First-principles data

PBEsol+DMFT predicts that Cr<sub>2</sub>Au<sub>3</sub>Cu [P4/mmm, #123] (lattice fixed to that of Cr<sub>2</sub>Co<sub>3</sub>Cu) has a largest screened d-shell local moment in the paramagnetic phase of 0.602 μ_B, an instantaneous d-shell moment (maximum over sites) of 2.068 μ_B and a mass enhancement m*/m of 1.476.
r²SCAN gives BaSnO<sub>3</sub> (barium tin oxide) [Pm-3m, #221] (external pressure of 12 GPa) a bulk elastic modulus of 214 GPa. Experimentally, BaSnO3 (cubic perovskite, Pm-3m) has a bulk modulus of 176 GPa (powder, 300 K, high-pressure synchrotron x-ray diffraction).
MACE-MPA-0 (machine-learned potential) predicts that LaZrNO2 [Pmma] (remark: without LO-TO splitting) has a highest optical phonon frequency at Γ of 879 cm^-1.
r²SCAN gives Al3MoRu2 [P4/mmm] a cell volume per atom of 13.9 Å3/atom.
HSE06 gives Ba<sub>4</sub>Mg<sub>4</sub>AsP<sub>3</sub>O<sub>2</sub> [Amm2, #38] (-3% (010) biaxial strain) an a-axis lattice constant of 5.967 angstrom, a b-axis lattice constant of 6.173 angstrom, a c of 16.23 angstrom, a ρ of 4.701 g/cm3, a mean nearest-neighbour distance of 2.497 angstrom and a minimum first-shell distance around O of 2.146 angstrom.
EAM (force field) gives MgPd<sub>4</sub>Ag<sub>4</sub> [I4/mmm, #139] a cell volume per atom of 16.4 Å3/atom.
EAM (force field) gives Co<sub>4</sub>Au<sub>5</sub> [I4/mmm, #139] (remark: doubtful: it relaxed to a cell whose proportions differ from the given one's by over 8%) a Hill-averaged shear modulus G<sub>H</sub> of 45.34 GPa, a VRH Young's modulus of 125.4 GPa, a C<sub>11</sub> of 250.4 GPa, a C<sub>12</sub> of 124.2 GPa, a C<sub>13</sub> of 163.0 GPa and a C<sub>33</sub> of 202.3 GPa.
PET-MAD-S 1.6+D3(BJ) (machine-learned potential) predicts that ScHSSe [Cmc21] has a formation enthalpy of -1.35 eV per atom.
r²SCAN predicts that Ba<sub>3</sub>Mg<sub>2</sub>Cu<sub>2</sub>Bi<sub>4</sub> [P-3m1, #164] (-1% (0001) biaxial strain) has an a-axis lattice constant of 4.738 angstrom, a c of 17.99 angstrom, a ρ of 6.757 g/cm3, a mean nearest-neighbour distance of 3.024 angstrom, a minimum first-shell distance around Ba of 3.543 angstrom and a maximum first-shell Ba–neighbour separation r<sub>max</sub> of 3.643 angstrom.
SCAN predicts that 6H-ZnS [P63mc] (+3% uniaxial strain along [11-20]) has a calculated min. direct gap of 2.468 eV. Experiment gives unstrained ZnS (6H, P63mc) a band gap of 3.84 eV.
MACE-MPA-0 (machine-learned potential) predicts that Mn<sub>2</sub>Ta<sub>5</sub> [I4/mmm, #139] has a formation enthalpy of 0.00 eV per atom.
PBEsol predicts that Ti<sub>2</sub>ReIr<sub>2</sub>CoAl<sub>2</sub> [P-4m2, #115] has a ρ of 11.87 g/cm3, a mean nearest-neighbour distance of 2.599 angstrom, an a-axis lattice constant of 4.250 angstrom, a c of 6.033 angstrom and a mean distance between the rhenium site and the 8 closest atoms of 2.613 angstrom.
TPSS gives RaN2 [C2/c] (+1.5% biaxial strain in the (010) plane, other dimensions held) a calculated bandgap energy of 0.00 eV.
MS-B86bl gives MgMnRu<sub>2</sub> [R-3m, #166] a magnetic moment per atom of 0.00 μB/atom.
PBEsol gives LaNbVSi<sub>2</sub>C [P4/mmm, #123] (external pressure of 15 GPa) an a-axis lattice constant of 4.067 angstrom, a c of 21.70 angstrom, a ρ of 6.492 g/cm3, a mean nearest-neighbour distance of 2.237 angstrom, a minimum first-shell distance around C of 2.034 angstrom and a maximum first-shell C–neighbour separation r<sub>max</sub> of 2.046 angstrom.
PBEsol+SOC predicts that UCu<sub>2</sub>Sn<sub>2</sub> [P4/nmm, #129] has a magnetic moment per atom of 0.42 μB/atom.
MACE-MPA-0 (machine-learned potential) gives KO (dipotassium peroxide) [P6<sub>3</sub>/mmc, #194] a cell volume per atom of 19.1 Å3/atom. Experimentally, KO (Cmce) has a volume of 19.10 Å³/atom (diffraction).
r²SCAN gives Cd<sub>4</sub>La<sub>3</sub>YPd<sub>8</sub> [R-3m, #166] a near-Fermi-level density of states (DOS, window half-width ≈ 0.4 eV) of 0.452 states/eV per atom.
HSE06 gives CoB<sub>2</sub>SnO<sub>6</sub> [R-3, #148] a magnetic moment per atom of 0.30 μB/atom. In the lab, it shows a saturation moment per atom of 0.213 μB (powder, in a saturating field, 1.8 K, saturation magnetization in fields up to 14 T).
HSE06 gives Rb2LiCrI6 [P-3m1] an a-axis lattice constant of 8.113 angstrom, a c of 7.083 angstrom, a ρ of 4.077 g/cm3 and a mean nearest-neighbour distance of 2.995 angstrom.
PBEsol gives fcc indium metal a cell volume per atom of 25.6 Å3/atom. Experiment gives In (I4/mmm) a volume of 25.49 Å³/atom (diffraction).
PET-OMat-S (machine-learned potential) predicts that Zr<sub>3</sub>Co<sub>2</sub>Sn<sub>3</sub> [P-62m, #189] has a lowest ω<sub>opt</sub>(Γ) (< 0 if imaginary) of 77.32 cm^-1.
MVS gives Np<sub>3</sub>Se<sub>4</sub> [I-43d, #220] (+2.4% uniaxial strain parallel to [001]) a magnetic moment per atom of 1.84 μB/atom.
PBEsol predicts that Ag<sub>5</sub>Se<sub>2</sub>Cl [C2/m, #12] (+2.4% (001) biaxial strain) (remark: doubtful: it relaxed to a cell whose proportions differ from the given one's by over 8%) has an average electron effective mass of 0.21 mₑ.
r2SCAN+D3(BJ) predicts that XeC<sub>2</sub>O<sub>4</sub>F<sub>2</sub> [C2/m, #12] (external pressure of 1.5 GPa) has an average electron effective mass of 1.85 mₑ.
HSE06+D3 predicts that C<sub>3</sub>H<sub>2</sub>F<sub>6</sub>O<sub>4</sub>S<sub>2</sub> [P2<sub>1</sub>, #4] (external pressure of 2 GPa) has an a-axis lattice constant of 4.983 angstrom, a b-axis lattice constant of 8.806 angstrom, a c of 8.787 angstrom, a ρ of 2.454 g/cm3, a mean nearest-neighbour distance of 1.315 angstrom and a minimum first-shell distance around S of 1.412 angstrom. In the lab, C3H2F6O4S2 (P21) shows a = 5.429, b = 9.24, c = 9.298 Å (294 K, X-ray diffraction, on the paper's own axes).
r2SCAN+D3(BJ) predicts that Ca<sub>3</sub>Fe<sub>2</sub>O<sub>5</sub>Br<sub>2</sub> [I4/mmm, #139] (-3% (001) biaxial strain) has a cell volume per atom of 15.1 Å3/atom.
r²SCAN predicts that Co<sub>4</sub>Ga [I4/m, #87] (-1.2% (001) biaxial strain) has a magnetic moment per atom of 1.33 μB/atom.
r²SCAN gives AgBi<sub>2</sub>F<sub>8</sub> [C2/m, #12] a formation enthalpy of -2.22 eV per atom.
PBE0 gives Ge4SSe3 [Pm] (+2% uniaxial strain along [010]) a calculated bandgap energy of 2.33 eV. As measured, GeS0.25Se0.75 (alloy, Pnma) has a band gap of 1.27 eV (nanostructure, diffuse reflectance).
PET-MAD-S 1.6 (machine-learned potential) predicts that CsTaCl3 [P63/mmc] has a cell volume per atom of 27.4 Å3/atom.
r2SCAN+D3(BJ) predicts that PbRuO<sub>3</sub> [P2<sub>1</sub>/m, #11] (external pressure of 8 GPa) has a cell volume per atom of 12.2 Å3/atom.